Calculated properties

r²SCAN+rVV10 predicts that C4H9N9O5 (space group P-1) has a volume of 9 Å^3/atom. In experiments on it, the volume is 9.14 Å³/atom (150 K, diffraction).

r²SCAN gives HfTiNi2Cu2Ga2 (space group P-4m2) a volume-normalized absorption cross section of a small nanosphere in water (400–700 nm) of 12 μm²/μm³ and a volume-normalized absorption cross section of a small nanosphere in water (700–1350 nm) of 5.5 μm²/μm³.

HSE06 predicts that LiAgBi2S4 (space group P2/m) has a computed direct band gap of 1.94 eV, a computed band-gap energy (incl. SOC) of 0.68 eV and a computed min. direct gap (incl. SOC) of 1.41 eV.

r²SCAN predicts that Ni3Cu (space group R-3m) has a luminous transmittance T_lum for a 10 nm thin film of 21 %, a hyperbolic bandwidth of 0.00 eV and an absorptive part ε2 of the interband dielectric function averaged from 800 to 2500 nm of 32.

r²SCAN predicts that Zr2CuAl (space group Amm2) has an E_f of -0.3 eV/atom.

r²SCAN predicts that CaLa2Ir2 (space group P4/mbm) has an interband contribution to ε2 at 3 eV of 17 and an interband contribution to ε2 at 5 eV of 7.0.

r²SCAN+U shifted to the HSE06 gap predicts that NaAlVF6 (space group P-31c) has a n∞ of 1.41, an optical permittivity ε_opt of 1.99, an optical constant n at 589 nm of 1.42, a zero-frequency electronic birefringence Δn(0) of 0.014, a Δn at 589 nm of 0.014 and an Abbe value of 93.

r²SCAN+rVV10 predicts that Na3PuTi2Te6 (space group C2/m) has a net magnetization of 0.6 μB/atom.

r²SCAN predicts that MgRuZn (space group Imma) has a R(450 nm) of 49 %, a R(550 nm) of 57 %, a R(633 nm) of 55 % and a R(650 nm) of 53 %.

r²SCAN gives Y3Ir2CuAl3 (space group P-62m) a volume of 19 Å^3/atom.

r²SCAN predicts that Co3AuSi6 (space group R-3m) has an elastic constant C11 of 243 GPa, an elastic constant C12 of 155 GPa, an elastic constant C13 of 85.8 GPa, an elastic constant C33 of 370 GPa, an elastic constant C44 of 27.6 GPa and an elastic constant C14 of -2.0 GPa.

r²SCAN predicts that the 155Gd Mössbauer spectrum of Gd5Ru2 (space group C2/c) has a site-averaged isomer shift δIS (rel. to SmPd3 source) of 0.02 mm/s.

r²SCAN+U gives NiPdO3 (space group Imm2) a volume of 11 Å^3/atom.

r²SCAN+rVV10 predicts that Ag2Te2O5 (space group Ima2) has a density of states effective mass for electrons of 1.1 m_e, an effective density of states at the conduction band edge at 300 K of 2.8e+19 cm^-3, an energy distance from the lowest conduction band to the next of 0.21 eV, a hole effective mass of 1.3 m_e, a hole density-of-states effective mass of 1.9 m_e and an effective valence band density of states (300 K) of 6.8e+19 cm^-3.

r²SCAN+rVV10 predicts that TlCaCl3 (space group Cmcm) has an energy offset between the first and second valence bands of 0.26 eV.

r²SCAN predicts that Nb3Zn (space group Pm-3n) has a shortest Nb–Nb distance of 2.57 Å and a Nb–Zn nearest-neighbor distance of 2.88 Å.

r²SCAN+rVV10 predicts that Ta2Se3S (space group P-6m2) has an average Bader volume of Ta of 13.6 Å³, an average Bader volume of Se of 26.2 Å³ and an average Bader volume of S of 24.4 Å³.

r²SCAN gives BaCaAu2Ge2 (space group P-3m1) a lightness (L*) of 74, a colour parameter a* of -1, a CIELAB b* of -5 and a chroma C* of 5.

r²SCAN gives La2Pt3Ge (space group Fmmm) a principal component of the electric field gradient at the germanium site of 5.92 ×10²¹ V/m², an EFG asymmetry (Ge) of 0.24, a Ge quadrupolar coupling constant CQ (absolute value) of 28.1 MHz and a Ge NQR frequency ν_NQR (highest line) of 4.65 MHz.

r²SCAN predicts that L12 Pt3In has a Pt 5d orbital occupancy per atom of 9.0, a mean energy of the filled platinum 5d states measured from the Fermi level of -3.11 eV, an In 5s orbital occupancy per atom of 1.1, a mean energy of the filled indium 5s states measured from the Fermi level of -6.37 eV, an In 5p orbital occupancy per atom of 2.0 and a mean energy of the filled indium 5p states measured from the Fermi level of -4.71 eV.

r²SCAN+rVV10 predicts that C16H20N8O8Zn (space group P-1) has an energy offset between the first and second valence bands of 0.08 eV.

r²SCAN predicts that Zr2Pd3Zn2 (space group C2/m) has a hyperbolic bandwidth of 0.00 eV and an absorptive part ε2 of the interband dielectric function averaged from 800 to 2500 nm of 44.

HSE06 gives K3Ce2YO6 (space group C2/m) a computed VBM–CBM gap of 2.8 eV.

r²SCAN predicts that PdCu6Au12 (space group R-3) has a density of electronic states at εF of 0.29 per eV per atom.